Calculated properties

## gallium selenide, sheet, isotropic in-plane strain of +2.25%
PBEsol results
remark: without LO-TO splitting
ω_max(Γ): 297 1/cm

## GaAlN2 [#123]
PET-OMat-S (machine-learned potential) results
remark: without LO-TO splitting
ω_max(Γ): 628 1/cm

## Cd7Pb [#123]
PBEsol results
remark: without LO-TO splitting
ω_max(Γ): 118 1/cm

## Y2ScAlO6 [#187]
r²SCAN results
remark: without LO-TO splitting
ω_max(Γ): 848 1/cm

## SnSi3C4 [P-43m], +1.6% uniaxial strain along [111]
LDA results
remark: without LO-TO splitting
ω_max(Γ): 791 1/cm

## STO [#99]
MACE-MPA-0 (machine-learned potential) results
remark: without LO-TO splitting
ω_max(Γ): 548 1/cm
experiment: SrTiO3 (cubic perovskite, Pm-3m): highest zone-centre phonon 546 cm⁻¹ (earlier experimental reports)

## YSc2N3 [P-3m1], +1.6% uniaxial strain along [1-100]
PBEsol results
remark: without LO-TO splitting
ω_max(Γ): 606 1/cm

## niobium arsenide [#109], (001) in-plane biaxial strain of +2.4%
PBE results
remark: without LO-TO splitting
ω_max(Γ): 244 1/cm
experiment: NbAs (I41md): highest zone-centre phonon 268 cm⁻¹ (at room temperature, by Raman spectroscopy, on a single crystal)

## MoSiC2 [#186]
PET-OMat-S (machine-learned potential) results
remark: without LO-TO splitting
ω_max(Γ): 781 1/cm

## B1 yttrium antimonide
PBEsol results
remark: without LO-TO splitting
ω_max(Γ): 169 1/cm

## wurtzite indium antimonide [#186]
PBE results
remark: without LO-TO splitting
ω_max(Γ): 166 1/cm
experiment: InSb (F-43m): highest zone-centre phonon 179.5 cm⁻¹ (300 K, THz-TDS and far-FTIR reflectivity)

## calcium sulfate [#216], uniaxial strain ∥ [111]: +1%
RPBE results
remark: without LO-TO splitting
ω_max(Γ): 1056 1/cm
experiment: unstrained CaSO4 (Cmcm): highest zone-centre phonon 1160 cm⁻¹ (Raman)

## beta-nickel monoaluminide
PET-OMAD-S (machine-learned potential) results
remark: without LO-TO splitting
ω_max(Γ): 297 1/cm

## Cr3Pb [#223]
MACE-MPA-0 (machine-learned potential) results
remark: without LO-TO splitting
ω_max(Γ): 187 1/cm

## Sr2BiVO6 [#123]
MACE-MPA-0 (machine-learned potential) results
remark: not the ground state; without LO-TO splitting
ω_max(Γ): 664 1/cm

## Sn2GeSi [#160]
SevenNet-l3i5 (machine-learned potential) results
remark: without LO-TO splitting
ω_max(Γ): 312 1/cm

## AlSb [F-43m]
PBE results
remark: without LO-TO splitting
ω_max(Γ): 305 1/cm
experiment: highest zone-centre phonon 319 cm⁻¹ (infrared reststrahlen reflectivity)

## In2GaSb3 [Imm2], +3.6% uniaxial strain along [100]
PET-OMat-S (machine-learned potential) results
remark: without LO-TO splitting
ω_max(Γ): 190 1/cm

## h-BN [P63/mmc], +1.6% uniaxial strain along [11-20], other dimensions held
LDA results
remark: without LO-TO splitting
ω_max(Γ): 1387 1/cm
experiment: unstrained BN (hexagonal, AA' stacking, P63/mmc): highest zone-centre phonon 1366 cm⁻¹ (Raman spectroscopy)

## MgCd5S6 [P3m1], on the lattice of MgCd5Se6
r²SCAN results
remark: without LO-TO splitting
ω_max(Γ): 315 1/cm

## CdHg3Se4 [#215], (001) in-plane biaxial strain of -1.5%
PBEsol results
remark: without LO-TO splitting
ω_max(Γ): 183 1/cm

## Na2PdC2 [#164], (0001) in-plane biaxial strain of +2.4%
LDA results
remark: without LO-TO splitting
ω_max(Γ): 1890 1/cm
experiment: unstrained Na2PdC2 (P-3m1): highest zone-centre phonon 1862 cm⁻¹ (powder, Raman)

## silver iodide [#216], (001) in-plane biaxial strain of -1.5%
PBE results
remark: without LO-TO splitting
ω_max(Γ): 94 1/cm
experiment: AgI (P63mc): highest zone-centre phonon 112 cm⁻¹ (nanostructure, Raman scattering)

## wurtzite indium arsenide [#186], (11-20) in-plane biaxial strain of -1%
LDA results
remark: without LO-TO splitting
ω_max(Γ): 223 1/cm
experiment: InAs (P63mc): highest zone-centre phonon 217.2 cm⁻¹ (nanostructure, 78 K, Raman scattering)